Simulation summary

1. Bi12In3WO28 in P1: DFT (r2SCAN) heat of formation -1.4 eV atom⁻¹
2. La3Pd4P4(105) surface in Immm: DFT (r2SCAN) surface energy 1.1 J/m²
3. SrIn2(10-12) surface in P63/mmc: r2SCAN+rVV10 electron work function 3.2 eV
4. AgInTe2 in I-42d: r2SCAN+rVV10 cell volume per atom 34 Å³/atom [measured: volume 33.02 Å³/atom (diffraction)]
5. Ti3Al2O in P4132: DFT (r2SCAN) heat of formation -1.3 eV atom⁻¹
6. Fe15Ir in Pm-3m, N interstitial: DFT (r2SCAN) binding energy for single-N insertion 0.22 eV, lattice volume expansion due to a single nitrogen interstitial 7.8 Å3, net spin moment change of the simulation cell after inserting one nitrogen atom -1.24 μB
7. HfRu3B(221) surface in Pm-3m: DFT (r2SCAN) surface energy 3.0 J/m²
8. BaSrCaWO6 in Cm: hybrid DFT (HSE06) calculated lowest direct bandgap 4.50 eV
9. Sm2Rh3Zn(11-23) surface in R-3m: DFT (r2SCAN) surface energy 1.5 J/m²
10. Li4TeO5(001) surface in P-1: DFT (r2SCAN) E_ads(H2O) on a metal or metalloid ion -1.00 eV, E_ads(NH3) on a metal or metalloid ion -0.88 eV, H2O adsorption energy minus NH3 adsorption energy on a metal/metalloid cation -0.12 eV
11. Ag2HgSnTeSe3 in P1: hybrid DFT (HSE06) calculated lowest direct bandgap 0.79 eV, calculated E_g (with SOC) 0.68 eV
12. Rb3Ge4 in P-4, (101) surface: DFT (r2SCAN) (remark: perhaps lowered by a distortion) surface energy 0.2 J/m²
13. Zr3GeO8 in I-42m, wavelength: 589: HSE06 with independent particles, at long wavelengths zero-frequency refractive index n(0) from HSE06 bands in the IPA 2.05, long-wavelength birefringence in the independent-particle approximation with HSE06 bands 0.062
14. ScZr4N5 in C2/m: DFT (r2SCAN) bulk modulus B_0 253 GPa
15. Sr3Zn3Ga in C2/m, (20-1) surface: DFT (r2SCAN) r2SCAN energy change on adsorption of CH4 without dissociation -0.12 eV
16. Na6Sn2Se7 in C2/c: r2SCAN+rVV10 shear modulus of elasticity 10 GPa, Young's modulus 25 GPa